DFT results

As measured, unstrained YNbO4 (C2/c) has a volume of 12.22 Å³/atom (diffraction). With MACE-MPA-0 (machine-learned potential), we obtain for yttrium orthoniobate (space group P2<sub>1</sub>/c, #14) (-1.2% biaxial strain in the (001) plane) a volume per atom of 13.4 Å³ per atom.
With GW (G0W0@PBE), we obtain for InAlPAs (space group R3m, #160) a computed band gap of 1.49 eV.
Calculations on Sr<sub>3</sub>FeWO<sub>7</sub> (space group I4mm, #107) with GGA-PBE yield a formation enthalpy of -2.38 eV atom⁻¹.
With LAK, we obtain for rock-salt lanthanum mononitride (space group Fm-3m, #225) (+1.5% shear strain between [110] and [001]) a computed lowest direct band-gap energy E<sub>dir</sub> of 0.523 eV.